Calculated properties

Calculations on Rh₂PdO₄ [Fd3̄m] with PBEsol yield a density of 7.650 g/cm³, a mean distance to the nearest neighbour of 2.042 Å, a lattice constant a of 8.677 Å and a mean distance from the Pd site to its 4 nearest neighbours of 2.152 Å.
Calculations on MnB2 [P6/mmm] (+3% biaxial strain in the (0001) plane, other dimensions held) with AM05 yield a net moment of 0.00 μB per atom. Measurements on unstrained MnB2 (AlB2 type, P6/mmm) find a saturation moment per atom of 0.0633 μB.
With r2SCAN+D3(BJ), we obtain for SnCuO₂ [P4mm] a density of states within about 0.2 eV of the Fermi level of 0.392 states/eV per atom and a mean Fermi velocity of 3.688 10⁵ m/s.
Calculations on InBN₂ [P3m1] with PW91 yield a mean electron mass of 0.18 electron masses.
With PBEsol, we obtain for WNbCN [Pmm2] (-1.5% biaxial strain in the (010) plane) a volume of 10.3 Å³ per atom.
Calculations on an ultrathin sheet of NbLuN₂Br₂ with PBEsol (remark: doubtful) yield an electron affinity of 5.91 eV.
Calculations on NbCu [R-3m] with PBE yield a density of states within about 0.2 eV of the Fermi level of 0.894 states/eV per atom.
With r2SCAN+D3(BJ), we obtain for InBAl₂P₄ [P3m1] a volume of 19.3 Å³ per atom.
With PBEsol, we obtain for Re₂AuNaO₈ [I4̄] (remark: without LO-TO splitting) a top optical phonon of 946 cm⁻¹.
Calculations on Sn₂SSe₂Te [P3̄m1] (on the lattice of Mo2SSe2Te) with PBEsol yield a density of states within about 0.4 eV of the Fermi level of 0.511 states/eV per atom.
Calculations on MgCr2O4 [Fd-3m] (at 5 GPa) with r2SCAN+rVV10 yield a shear modulus (Hill average) of 79.60 GPa, a Young's modulus (Hill average) of 213.2 GPa, an elastic constant C11 of 288.7 GPa, an elastic constant C12 of 187.3 GPa, an elastic constant C44 of 107.7 GPa and a largest spin moment on one atom of 2.884 μB. When MgCr2O4 (spinel, Fd-3m) at ambient pressure is measured, the ordered moment is 2.2 μB (for Cr).
With PBEsol, we obtain for an ultrathin sheet of ordered ReSe₀.₅S₁.₅ a density of states within about 0.2 eV of the Fermi level of 0.249 states/eV per atom.
Calculations on YF₃ (yttrium trifluoride) [R3̄c] with r2SCAN (remark: doubtful: it includes the strain energy of another functional's geometry) yield an energy relative to the Pm-3m structure of 0.20 meV/atom.
Calculations on ordered GaAs₀.₄Sb₀.₆ [R3m] (+3% uniaxial strain along [0001]) with PBE yield a volume of 28.0 Å³ per atom.
With MACE-MPA-0 (machine-learned potential), we obtain for NiRh₂ [P3̄m1] (remark: without LO-TO splitting) a top optical phonon of 248 cm⁻¹.
With optB88-vdW, we obtain for ordered Si₀.₅Sn₀.₅ [P6₃mc] a volume of 27.8 Å³ per atom.